First-principles data

DFT-HSE06 gives monoclinic C8H8CdN6S2 (P2_1/c, no. 14) a calculated smallest valence-to-conduction band separation at the same k-point of 5.42 eV and a calculated electronic band gap E_g with SOC included of 5.41 eV.
r²SCAN+rVV10 predicts that monoclinic Tl2ReCl2F4 (C2/m, no. 12) has a shortest Re–F distance of 1.96 Å, a shortest Re–Cl distance of 2.36 Å and a shortest Tl–F distance of 2.85 Å.
r²SCAN+rVV10 predicts that Rb3SmTm2S6 (C2/m) has a shortest Tm–S distance of 2.73 Å, a shortest Sm–S distance of 2.80 Å and a shortest Rb–S distance of 3.25 Å.
DFT-r2SCAN gives rock-salt sodium hydride a shear elastic modulus of 21.6 GPa, a tensile modulus of 50.1 GPa, a Poisson's ratio ν of 0.16, a crystal density of 1.45 g/cc, a modulus of hydrostatic compression of 24.4 GPa and a universal anisotropy index A^U of 0.07. Measurements on it find a density of 1.39 g/cm³ (298 K) and a bulk modulus of 19.4 GPa (powder, high-pressure X-ray diffraction).
r²SCAN+U predicts that monoclinic Cr4OF11 (P2, no. 3) has a shortest Cr–O distance of 1.80 Å and a shortest Cr–F distance of 1.90 Å.
DFT-r2SCAN predicts that tetragonal Nb2RuPd (P4/mmm, no. 123) has a ρλ along the worst axis of 19.8 ×10⁻¹⁶ Ω m².
DFT-HSE06 gives monoclinic PbAcO2I (P2_1/m, no. 11) a calculated energy gap of 3.88 eV.
r²SCAN+rVV10 predicts that orthorhombic CoNbTe5 (Cmcm, no. 63) has an interband part of Im ε(ω) at a photon energy of 0.5 eV of 34, an interband part of Im ε(ω) at a photon energy of 0.75 eV of 23, an interband part of Im ε(ω) at a photon energy of 1 eV of 22, an interband part of Im ε(ω) at a photon energy of 1.25 eV of 17, an interband part of Im ε(ω) at a photon energy of 1.5 eV of 14 and an interband part of Im ε(ω) at a photon energy of 2 eV of 15.
DFT-r2SCAN predicts that scheelite-type potassium pertechnetate has a density of states effective mass for electrons of 3.3 m₀, an effective density of states at the conduction band edge at room temperature of 1.5e+20 cm⁻³, an energy separation to the next conduction band of 0.05 eV, an effective mass of holes of 7.7 m₀, a density of states effective mass of holes of 16 m₀ and an effective density of states in the valence band at room temperature of 1.6e+21 cm⁻³.
DFT-HSE06 gives monoclinic LiMnP2S6 (C2, no. 5) a calculated smallest valence-to-conduction band separation at the same k-point of 1.03 eV.
DFT-r2SCAN gives tetragonal Sr2RhPd4Sb3 (P-4m2, no. 115) an unscreened Drude ħω_p of 3.75 eV, a smallest eigenvalue of the unscreened plasma frequency tensor of 2.19 eV, a lowest plasmon energy of 13.03 eV, a plasmonic figure of merit −ε′/ε″ at 633 nm of 0.64, a solar absorptance of an opaque sample of 42 % and a visible light transmittance of a 10 nm film of 45 %.
DFT-r2SCAN gives orthorhombic LaCuGe2 (Cmcm, no. 63) (remark: metallic, and in good metals electrons carry most of the heat) an electronic thermal conductivity from the Wiedemann–Franz law at room temperature of 20 W/(m·K), a Pugh's ductility index (B/G) of 1.88, a longitudinal speed of sound of 4.58 km s⁻¹, a v_t of 2.56 km s⁻¹, an average sound velocity of 2.85 km s⁻¹, a Debye temperature of 312 K and a κ_min of 0.73 W/(m·K).
r²SCAN+U gives monoclinic BaMgWF7 (P2_1/c, no. 14) an electron band mass of 0.55 m₀.
DFT-r2SCAN gives tetragonal BST50 (BaSrTi2O6) (P4/mmm, no. 123) a crystal density of 5.61 g/cc.
DFT-r2SCAN gives triclinic MgPd7Au4 (P-1, no. 2) a ρλ along the worst axis of 19.8 ×10⁻¹⁶ Ω m².
DFT-r2SCAN predicts that stannite Cu2HgSnSe4 has a mean Bader charge on copper atoms of 0.43 e, a mean Bader charge on mercury atoms of 0.41 e, a mean Bader charge on tin atoms of 1.20 e and a mean Bader charge on selenium atoms of -0.62 e.
r²SCAN+rVV10 predicts that rhombohedral HgTaS2 (R-3m, no. 166) has a real part of the relative permittivity at 633 nm of -1.1 and a dielectric loss factor ε″ at 633 nm wavelength of 13.
DFT-r2SCAN gives cubic Mg6AlS8 (Fm-3m, no. 225) an interband part of Im ε(ω) at a photon energy of 0.5 eV of 10, an interband part of Im ε(ω) at a photon energy of 0.75 eV of 6.5, an interband part of Im ε(ω) at a photon energy of 1 eV of 2.1, an interband part of Im ε(ω) at a photon energy of 1.25 eV of 0.70, an interband part of Im ε(ω) at a photon energy of 1.5 eV of 0.23 and an interband part of Im ε(ω) at a photon energy of 2 eV of 0.24.
DFT-r2SCAN predicts that LaGaV2O8 (P-3m1) has a Ga 4p PDOS per atom integrated over occupied states of 0.6, an occupied Ga 4p band centre relative to the VBM of -4.15 eV, a V 3d PDOS per atom integrated over occupied states of 2.9, an occupied V 3d band centre relative to the VBM of -3.15 eV, an O 2p PDOS per atom integrated over occupied states of 4.8 and an occupied O 2p band centre relative to the VBM of -2.18 eV.
DFT-r2SCAN predicts that orthorhombic FeUSe3 (Cmcm, no. 63) has a distance to the convex hull of 34 meV per atom, a crystal binding energy relative to isolated atoms of 4.61 eV atom⁻¹, a crystal density of 8.02 g/cc and an E_form (SOC) of -1.067 eV atom⁻¹.
r²SCAN+rVV10 predicts that tetragonal Rb2ReBr2Cl4 (I4/mmm, no. 139) has a main component V_zz of the EFG tensor at Rb of 0.60 ×10²¹ V/m², a (V_xx − V_yy)/V_zz at the Rb site of 0.00, a Rb NQCC (absolute value) of 1.93 MHz, a maximum rubidium nuclear quadrupole resonance (NQR) frequency of 0.964 MHz, a main component V_zz of the EFG tensor at Re of 7.31 ×10²¹ V/m² and a (V_xx − V_yy)/V_zz at the Re site of 0.00.
r²SCAN+U+rVV10 gives Ni3Ge2O5(OH)4 (P31m) a Pugh's ductility index (B/G) of 2.52, a longitudinal speed of sound of 4.98 km s⁻¹, a v_t of 2.54 km s⁻¹, an average sound velocity of 2.84 km s⁻¹, a Debye temperature of 390 K and a κ_min of 1.2 W/(m·K).
r²SCAN+rVV10 gives trigonal bismuth monosulfide (BiS) (P-3m1, no. 164) a Bi 6s PDOS per atom integrated over occupied states of 1.9, a band center ε_6s − E_F of occupied Bi states of -11.09 eV, a Bi 6p PDOS per atom integrated over occupied states of 2.5, a S 3p PDOS per atom integrated over occupied states of 4.6 and a band center ε_3p − E_F of occupied S states of -3.68 eV.
DFT-r2SCAN predicts that monoclinic V5Zn2Ga2 (C2/m, no. 12) has a cell volume per atom of 14.1 A^3/atom.
DFT-r2SCAN gives tetragonal Sc3Ni2Ir (P4/mmm, no. 123) a plasma energy ħω_p of 5.28 eV, an RMS Fermi velocity of 5.67 ×10⁵ m/s, a bulk resistivity × electron mean free path of 10.6 ×10⁻¹⁶ Ω m², a minimum unscreened plasma frequency of 4.71 eV, a largest principal plasma frequency of 6.26 eV and a best-axis ρλ of 8.22 ×10⁻¹⁶ Ω m².
r²SCAN+rVV10 predicts that monoclinic C3H8NO6PZn (P2_1/c, no. 14) has a Zn NQCC (absolute value) of 10.3 MHz, a maximum zinc nuclear quadrupole resonance (NQR) frequency of 3.06 MHz, a main component V_zz of the EFG tensor at P of 2.79 ×10²¹ V/m² and a (V_xx − V_yy)/V_zz at the P site of 0.56.
DFT-r2SCAN gives tetragonal TiTaB4 (I-4m2, no. 119) a reflectance at 450 nm of 43 %, a reflectance at 550 nm of 50 %, a reflectance at 633 nm of 61 % and a reflectance at 650 nm of 64 %.
DFT-HSE06 gives monoclinic K2NaAgF4 (P2/m, no. 10) a calculated energy gap of 4.52 eV.
DFT-r2SCAN predicts that Cu2AgAu4 (Pbam) has an absorption cross section per unit volume of a small sphere in water from 400 to 700 nm of 26 μm²/μm³ and an absorption cross section per unit volume of a small sphere in water from 700 to 1350 nm of 2.7 μm²/μm³.
DFT-r2SCAN gives the 99Ru Mössbauer spectrum of Nb2Ru5Ge (Pbam) a ⟨δ⟩ relative to Ru metal of -0.14 mm/s.
r²SCAN+U predicts that Zn2CoTa2O8 (C2/c) has a hydrostatic pressure coefficient of the energy gap of -18.3 meV/GPa, a calculated derivative of the band gap with respect to ln V of 2.75 eV, a calculated logarithmic volume derivative of the minimum direct bandgap of 2.40 eV, a normalized volume derivative of the magnetic moment, (V/M)(dM/dV) of -0.02 and a modulus of hydrostatic compression of 150 GPa.
DFT-r2SCAN predicts that MgTi2Co2Ir2Al (P-4m2) has a mean Bader charge on magnesium atoms of 1.59 e, a mean Bader charge on titanium atoms of 1.49 e, a mean Bader charge on cobalt atoms of -0.67 e, a mean Bader charge on iridium atoms of -2.62 e and a mean Bader charge on aluminum atoms of 1.99 e.